Calculated properties

Compound & Space group & System & Method & Remark & Result & measured \\
\hline
YScN2 & C2 & S substituting for N (site 1 of 3), 1 in 24 & DFT-r2SCAN & - & calculated widest gap in the density of states around E$_{F}$ 0.548 eV; calculated ε(lowest unoccupied) − ε(highest occupied) 0.000 eV & - \\
Na$_{2}$AuCoO$_{4}$ & Amm2 & (010) surface, film 9.0 angstroms in thickness & r²SCAN+rVV10 & not the ground state & electron affinity χ 4.01 eV & - \\
Cs3LaI6 & P42/m & - & DFT (LDA) & - & calculated widest gap in the density of states around E$_{F}$ 3.191 eV; calculated ε(lowest unoccupied) − ε(highest occupied) 3.191 eV & - \\
Cs$_{2}$SrCdAs$_{2}$ & P$\bar{4}$m2 & P substituting for As (PAs), sublattice concentration 1/16 & r²SCAN+rVV10 & - & ΔE$_{sub}$ 0.28 eV & - \\
PdCuZnAl & - & thin (110)-oriented layer, t ≈ 11 Å, outermost Al atoms replaced with Sn & DFT-r2SCAN & - & DOS within ~0.2 eV of E$_{F}$ 0.284 states/eV per atom & - \\
ordered Zn$_{0.5}$Cd$_{0.5}$SnSb$_{2}$ & I$\bar{4}$ & - & PET-MAD-S 1.6 (machine-learned potential) & - & mean atomic volume 33.1 Å^3/atom & - \\
CdGeAsP & P1 & - & BEEF-vdW & doubtful: it includes the strain energy of another functional's geometry & E$_{mix}$ (ref. CdGeP$_{2}$ and CdGeAs$_{2}$, both Cm) 5.504 meV per atom & - \\
Mo$_{2}$Ru$_{3}$Ni$_{3}$ & P$\bar{6}$m2 & - & MS0 & - & DOS within ~0.4 eV of E$_{F}$ 0.783 states/eV per atom & - \\
In$_{2}$AlN$_{2}$P & Pm & As substituting for P (AsP) (next to 4 In), sublattice concentration 1/4 & PET-OMAD-S (machine-learned potential) & - & ΔE$_{sub}$ 0.46 eV & - \\
Sn$_{3}$CdS$_{4}$ & Pm$\bar{3}$m & - & DFT-PBEsol & - & mean atomic volume 22.6 Å^3/atom & - \\
La$_{2}$IrGe & - & thin (100)-oriented layer, thickness ≈ 11 Å, indices referred to the ordered cell, Y substituted for the outermost La & DFT-PBEsol & - & work function Φ 3.44 eV & - \\
NbWGeSi$_{3}$ & P4mm & neutral W-on-Nb antisite (WNb), relative to the pure elements, supercell of 24 atoms & MS-PBEl & doubtful: it includes the strain energy of another functional's geometry & formation energy E$_{f}$ 0.66 eV & - \\
MgRuNiGa & F$\bar{4}$3m & (110) surface, film 10.5 angstroms in thickness & DFT-PBEsol & - & surface energy σ 1.77 J/m2 & - \\
SrCaO2 & P4/mmm & neutral Ca interstitial, 32-atom cell, from the pure elements & DFT-PBEsol & - & formation energy E$_{f}$ 5.53 eV & - \\
Zr$_{3}$Nb$_{2}$N$_{5}$ & C2/m & (100) surface, film 18.4 angstroms in thickness & r²SCAN+D3(BJ)-ATM+SOC & - & work function Φ 4.49 eV & - \\
α-lithium metagallate & - & - & DFT-PBEsol & - & unit-cell edge length a 2.916 Å; cell length c 14.43 Å; density ρ 5.094 g/cc; average nearest-neighbor distance 2.038 Å; mean separation ⟨d⟩ between gallium and its 6 closest neighbors 2.004 Å & a = 2.911, c = 14.466 Å (powder); LiGaO2 (orthorhombic, point group mm2, Pna21): density = 4.187 g/cm³ (single crystal) \\